r2SCAN predicts that monoclinic Li$_4$GeTcO$_6$ (C2, no. 5) has a ΔE$_f$ of -2.05 eV/atom. r2SCAN+rVV10 predicts that tetragonal NH$_4$OCN (P4/nmm, no. 129) has a ΔE$_f$ of -0.52 eV/atom. Experimentally, NH4OCN (P4/nmm) has a formation enthalpy of -72.75 kcal/mol (single crystal, 298 K). r2SCAN predicts that hexagonal holmium digallide (HoGa$_2$) (P6/mmm, no. 191) has a ΔE$_f$ of -0.75 eV/atom. r2SCAN+U+rVV10 predicts that monoclinic PuCuCsCl$_6$ (C2, no. 5) has a ΔE$_f$ of -1.85 eV/atom. r2SCAN gives cubic GaCuPdMg (F$\bar{4}$3m, no. 216) a ΔE$_f$ of -0.42 eV/atom. r2SCAN+rVV10 predicts that Rb3Bi2NpS6 (C2/m) has a ΔE$_f$ of -1.27 eV/atom. r2SCAN predicts that KSF5 (Cc) has a ΔE$_f$ of -2.12 eV/atom. r2SCAN gives orthorhombic Be$_3$LaAs$_3$ (Pnma, no. 62) a ΔE$_f$ of -0.68 eV/atom. r2SCAN+rVV10 predicts that trigonal VNb$_2$Te$_2$Se$_4$ (P3m1, no. 156) has a ΔE$_f$ of -0.79 eV/atom. r2SCAN gives orthorhombic Pd$_3$Sc$_2$Si$_5$ (Ibam, no. 72) a ΔE$_f$ of -0.67 eV/atom. r2SCAN+rVV10 predicts that cubic InKFr$_2$Cl$_6$ (Fm$\bar{3}$m, no. 225) has a ΔE$_f$ of -2.04 eV/atom. r2SCAN gives Y4NpS5 (I4/mmm) a ΔE$_f$ of -2.23 eV/atom. r2SCAN predicts that orthorhombic IrCoFeNb (Pmmm, no. 47) has a ΔE$_f$ of -0.21 eV/atom. r2SCAN gives hexagonal AuCeGe (P6$_3$mc, no. 186) a ΔE$_f$ of -0.91 eV/atom. r2SCAN predicts that Hf3ZrSn2C2 (P3m1) has a ΔE$_f$ of -0.85 eV/atom. r2SCAN+U gives CaMg14NiO16 (Pmmm) a ΔE$_f$ of -2.92 eV/atom. r2SCAN+rVV10 predicts that rhombohedral BiTlLi$_2$Br$_6$ (R$\bar{3}$, no. 148) has a ΔE$_f$ of -1.19 eV/atom. r2SCAN gives G-phase Al$_{16}$Co$_7$Ti$_6$ a ΔE$_f$ of -0.49 eV/atom. r2SCAN predicts that tetragonal scandium trialuminide (ScAl$_3$) (I4/mmm, no. 139) has a ΔE$_f$ of -0.43 eV/atom. Experiment gives ScAl3 (L12 ordered cubic, Pm-3m) a formation enthalpy of -174 kJ/mol (300 K). r2SCAN gives Zr4Zn2S (C2/m) a ΔE$_f$ of -0.69 eV/atom. r2SCAN+rVV10 predicts that RbSmCdSe3 (Cmcm) has a ΔE$_f$ of -1.58 eV/atom. r2SCAN predicts that ZrTi2PdN (P4/mmm) has a ΔE$_f$ of -1.07 eV/atom. r2SCAN gives orthorhombic Ir$_6$Ru$_5$Cr (Cmmm, no. 65) a ΔE$_f$ of -0.07 eV/atom. r2SCAN predicts that monoclinic TiYF$_7$ (P2$_1$/c, no. 14) has a ΔE$_f$ of -4.05 eV/atom. r2SCAN gives orthorhombic Al$_2$Pt$_5$Sr (Immm, no. 71) a ΔE$_f$ of -0.92 eV/atom. r2SCAN gives orthorhombic Pt$_5$RhFe$_6$ (Immm, no. 71) a ΔE$_f$ of -0.31 eV/atom. r2SCAN predicts that AgCdAsO4 (Fdd2) has a ΔE$_f$ of -1.19 eV/atom. r2SCAN predicts that rhombohedral Fe$_8$MnSc$_3$ (R3m, no. 160) has a ΔE$_f$ of -0.09 eV/atom. r2SCAN gives orthorhombic Ac$_2$SrH$_8$ (Immm, no. 71) a ΔE$_f$ of -0.68 eV/atom. r2SCAN predicts that orthorhombic ZnCaSiO$_4$ (Cmcm, no. 63) has a ΔE$_f$ of -2.75 eV/atom. r2SCAN gives orthorhombic AuFr (Cmcm, no. 63) a ΔE$_f$ of -0.31 eV/atom. r2SCAN+rVV10 predicts that triclinic C$_{15}$H$_{14}$BrNO (P$\bar{1}$, no. 2) has a ΔE$_f$ of -0.06 eV/atom.